- zircon-type thulium vanadate, (100)-oriented surface, slab thickness = 3.5 Å: PBEsol+SOC (remark: doubtful: the gap is so narrow that the bands may be crossed or inverted) computed band gap 0.13 eV; vs measured: bulk TmVO4 (I41/amd): band gap 3.7 eV (optical measurement)